Simulation summary

[PBE0] trigonal Pb5BeS3Se3 (P3m1, No. 156), same cell size and shape as Hg5BeS3Se3: theoretical band gap = 1.61 eV
[GGA-PBEsol] BaScB2O6 (R-3), +2% uniaxial strain along [1-100]: volume = 13.0 Å³ per atom
[LAK] Ru2NiCuAl2 (P4mm), at 5 GPa: density of states within about 0.4 eV of the Fermi level = 0.787 states/eV per atom
[r²SCAN] Ti6NbAl5 (Cmmm), +2.4% biaxial strain in the (010) plane, other dimensions held: mean distance to the nearest neighbour = 2.745 Å, shortest distance from Ti to its first shell of neighbours = 2.701 Å, longest distance from Ti to its first shell of neighbours = 3.441 Å
[SOGGA] orthorhombic ordered Mg0.25Cd0.75Se0.75Te0.25 (Pmm2, No. 25), ε_biax = +1% in the (001) plane, all other strains zero: density of states within about 0.2 eV of the Fermi level = 0.210 states/eV per atom, energy relative to the unstrained cell = 1.840 meV/atom, mean in-plane stress, positive in tension = 1.485 GPa
[HSE] chalcopyrite silver aluminum diselenide, [110] axis strained uniaxially by +0.8%: onset of strong absorption (10 per μm) = 3.902 eV, reflectance at 589 nm = 18.36 %, refractive index at 589 nm = 2.500, extinction coefficient at 589 nm = 0.001, refractive index at 193 nm = 2.424, extinction coefficient at 193 nm = 1.613 [measured: unstrained AgAlSe2 (chalcopyrite, I-42d): refractive index = 2.47]
[TM] hexagonal diiron silicide (Fe2Si) (P-62m, No. 189): net magnetic moment = 1.31 μB per atom
[HSE] tetragonal URh2Sn2 (I4/mmm, No. 139) (remark: not the ground state): theoretical band gap = 0.00 eV
[GGA-PBEsol] rock-salt NaCl (Fm-3m), +0.75% biaxial strain in the (110) plane: volume = 22.3 Å³ per atom [measured: unstrained NaCl (Fm-3m): volume = 22.43 Å³/atom (diffraction)]
[WC] hexagonal Sc3IrCu2Al3 (P-62m, No. 189): density of states within about 0.2 eV of the Fermi level = 0.924 states/eV per atom
[GGA-PBEsol] tetragonal NbAgSi2 (P4/nmm, No. 129): volume = 15.3 Å³ per atom
[LDA] C18H12N2O2 (C2), at 4 GPa: theoretical band gap = 2.60 eV
[GGA-PBEsol] Ag4Co (Ibam), +0.75% uniaxial strain along [100]: volume = 15.9 Å³ per atom
[GGA-PBEsol] tetragonal RbAg2PS4 (I-42m, No. 121): hole mass (harmonic mean over directions) = 0.588 m_e, shear modulus (Hill average) = 14.16 GPa, Young's modulus (Hill average) = 38.48 GPa, elastic constant C11 = 75.52 GPa, elastic constant C12 = 58.25 GPa
[MACE-MPA-0 (machine-learned potential)] Ti4CoAu (P4/mmm): lowest optical phonon at the zone centre (negative if imaginary) = 78.51 cm⁻¹
[MACE-MPA-0 (machine-learned potential)] tetragonal HfTa2Mn3 (I4/mmm, No. 139), 56% unlike-species pairs, I4/mmm ordering: volume = 14.7 Å³ per atom
[TM] NaN3 (C2/m): volume = 13.4 Å³ per atom
[GGA-PBEsol] hexagonal MoPd7 (P-6m2, No. 187): bulk modulus = 222 GPa
[PET-OMat-S (machine-learned potential)] MgSc2Rh (P4/mmm): lowest optical phonon at the zone centre (negative if imaginary) = 119.5 cm⁻¹
[r²SCAN] rhombohedral CsYCl2Br2 (R3m, No. 160) (remark: doubtful): hole mass (harmonic mean over directions) = 1.617 m_e
[GGA-PBEsol] tetragonal Nb2Rh3 (I4/mmm, No. 139): formation energy = -0.36 eV per atom
[GLLB-SC] bcc argon: mean electron effective mass = 0.66 electron masses [measured: Ar (solid, Fm-3m): electron mass = 0.5 m_e (from Wannier series of Xe impurity, impurity exciton spectra)]
[LAK] orthorhombic Ti2OF5 (Imm2, No. 44): net magnetic moment = 0.12 μB per atom
[MACE-MPA-0 (machine-learned potential)] gamma-Cu3Sn: volume = 14.5 Å³ per atom [measured: Cu3Sn (Cmcm): volume = 14.27 Å³/atom (293 K, diffraction)]
[vdW-DF2] rhombohedral BaAg2Si (R3m, No. 160) (remark: doubtful: it includes the strain energy of another functional's geometry): formation energy = -0.09 eV per atom
[MACE-MPA-0+D3(BJ) (machine-learned potential)] rhombohedral Au2TeBr6 (R-3, No. 148): elastic constant C44 = 6.14 GPa, Poisson's ratio (Hill average) = 0.397
[MS2] cubic ZrTa3C4 (Pm-3m, No. 221): formation energy = -0.67 eV per atom
[PBE0] orthorhombic ordered Ba0.5Ca0.5TiO3 (Amm2, No. 38): theoretical smallest direct gap = 4.583 eV
[DD-r²SCANH] Si2H7NS (Cc), -0.75% biaxial strain in the (001) plane (remark: doubtful: the cells may differ in a second way, such as a distortion that only some of them made, so their differences needn't come from the stated change): theoretical band gap = 5.12 eV
[GGA-PBEsol] Sc2AuAg (Pmma): formation energy = -0.43 eV per atom
[HSE06+D3] monoclinic C6H6S6 (P21/c, No. 14), 3 GPa: theoretical smallest direct gap = 3.360 eV
[SevenNet-l3i5 (machine-learned potential)] hexagonal La3Pt2CuIn3 (P-62m, No. 189), +3% [0001]/[1-100] shear strain: energy relative to the unstrained cell = 1.523 meV/atom, shear stress = 0.674 GPa